B2 MnHg / MS2 (remark: not the ground state) / computed band gap: 0.00 eV [measured: band gap = 0 eV (metallic, no gap)]
ordered Ge0.5Si0.5O2 (Cmmm) / DFT-PBE / formation energy: -2.07 eV/atom
Ga2AlAs3 (Imm2), +0.8% biaxial strain in the (001) plane / CHGNet 0.3.0 (machine-learned potential) (remark: without LO-TO splitting) / highest zone-center phonon: 207 cm-1
MgGeN2 (P3m1) / LDA (VWN) / computed smallest direct gap: 0.238 eV [measured: MgGeN2 (Pna21): band gap = 4.28 eV (film, optical transmittance)]
Al8BC5 (R-3m), +1.6% uniaxial strain along [0001], other dimensions held / vdW-DF-C09 (remark: doubtful) / density of states within about 0.4 eV of the Fermi level: 0.152 states/eV per atom
NbZr2O6 (I4/mmm) / r2SCAN+rVV10 / density of states within about 0.2 eV of the Fermi level: 0.517 states/eV per atom
ordered Hg0.25Zn0.75Se0.5Te0.5 (Pmm2), +1.5% [100] uniaxial strain / DFT-r2SCAN / lowest optical phonon at the zone centre (negative if imaginary): 23.34 cm⁻¹
Zr3SiO8 (Pmmm), using the Zr3TiO8 cell parameters / DFT-r2SCAN / mean distance to the nearest neighbour: 2.096 Å / mean distance from the Si site to its 8 nearest neighbours: 2.064 Å
Zn3Al2O6 (R3m) / DFT-PBEsol / volume: 10.5 Å³/atom
zinc-blende AlAs, applied [001]–[110] shear of +3% / DFT-PBE / mean distance to the nearest neighbour: 2.467 Å / shortest distance from Al to its first shell of neighbours: 2.467 Å / longest distance from Al to its first shell of neighbours: 2.498 Å
HfGeO4 (P-4m2) / HSE06@PBE / computed smallest direct gap: 2.625 eV
Fe2PtNi (I4/mmm) / PET-OMat-S (machine-learned potential) / shear modulus (Hill average): 130.9 GPa / Young's modulus (Hill average): 255.6 GPa / elastic constant C11: 187.1 GPa / elastic constant C12: 61.68 GPa / elastic constant C13: 18.66 GPa / elastic constant C33: 167.2 GPa